Computed values

When the (010) surface of NbMn (Cmmm) (8.9 Å film) is calculated with DFT-LDA, the E_vac − EF is 4.3 eV.
We ran DFT (PBEsol) on a RhK₂F₆(10-10) slab (P-3m1) (9.9 Å thin film) and found that its calculated bandgap is 0.0 eV.
When Ta substituting for Hf in HfNb2CN2 (P-3m1) (1 in 4) is calculated with DFT (PBEsol), the average DOS within approximately ±0.4 eV of the Fermi level is 0.378 states/eV per atom.
When hexagonal YH3O3 (P63/m) is calculated with SevenNet-0 (machine-learned potential), the average volume per atom is 9 Å³/atom. Experimentally, it has a volume of 8.59 Å³/atom (diffraction).